First-principles data

formula  space group  system  theory  calculated E_gap [eV]  lab value
ordered Cd0.75Hg0.25S  Amm2  -  DFT-LDA  0.31  -
VTiB6  Cm  -  HSE06 hybrid DFT  0.00  -
Hg4ZnSe2Te3  I-4m2  -1% biaxial strain in the (001) plane  r2SCAN meta-GGA  0.00  -
Al3InP2SbAs  Cm  -  HSE06 hybrid DFT  1.61  -
ordered Sr0.75Ca0.25O3  C2  +5.4% shear strain between [010] and [001]  HSE06 hybrid DFT  4.55  -
InPd4Ni  Cmmm  -  HSE06 hybrid DFT  0.00  -
Na4ZnMgSi2Se8  Amm2  at 1 GPa  LDA+U  1.04  -
ZnCuRhY3Mg3  P-62c  -  DFT (PBEsol)  0.00  -
kotulskite (PdTe)  P63/mmc  -  PBEsol+SOC  0.00  band gap = 0 eV (a metal, no gap)
CuCAsS  R3m  -  HSE06 hybrid DFT  1.13  -
IrRu3Zr2Si2Ge  Amm2  -  HSEsol  0.00  -
IrCuCs2Cl6  Fm-3m  -  HSE06 hybrid DFT  2.05  -
Cu3SrGe4O12  Im-3  -1% biaxial strain in the (001) plane  HSE06 hybrid DFT  3.83  -
Zn2Pt5Nb  I4/mmm  -  MS-PBEl  0.00  -
AgTi2  Cmmm  -  r2SCAN meta-GGA  0.00  -
RuScCa2O6  C2/m  on the lattice of Sr2ScRuO6  DFT (PBEsol)  0.00  -
OsAc2KSe6  Fm-3m  -  BEEF-vdW  0.00  -
ZnCu2SiS2Se2  Fmm2  at 8 GPa  optPBE-vdW  1.05  -
ZrHf4Se5Te5  P3m1  -  rMS-RPBEl  0.00  -
NaCl (common salt)  R3m  +3% biaxial strain in the (11-20) plane, other dimensions held  PBEsol+D3  4.82  unstrained NaCl (Fm-3m): band gap = 8.97 eV
MgCa5Te5S  Cm  +0.75% biaxial strain in the (100) plane  GW (G0W0 from r²SCAN)  3.18  -
Lu2Ge2O5  P-3m1  on the lattice of Sc2Ge2O5  HSE06 hybrid DFT  1.56  -
SrGe3Te4  Pm  -  GW (G0W0 from r²SCAN)  0.89  -
ZnNiCo2Sc4  R-3m  +3% uniaxial strain along [1-100]  HSE06 hybrid DFT  0.00  -
ordered ZnS0.2Te0.8  Imm2  -  Hartree-Fock  8.05  -
Pd2V  Immm  -2% biaxial strain in the (010) plane  HSE06 hybrid DFT  0.00  -
In4Ag  I4_1/a  -  WC  0.00  -
FeTi2N  P6_3/mmc  -  HSE06 hybrid DFT  0.00  -
SnSc6GeS4  C2/m  +2% uniaxial strain along [010]  HISS  0.00  -
InTe (indium(II) telluride)  -  sheet  DFT-LDA  1.68  -
K4Cd4As2BiSb  I4mm  -1.2% biaxial strain in the (110) plane  rev-vdW-DF2  0.00  -
SbTeSe3  P2_1/m  at 4.5 GPa  HSE06 hybrid DFT  0.00  -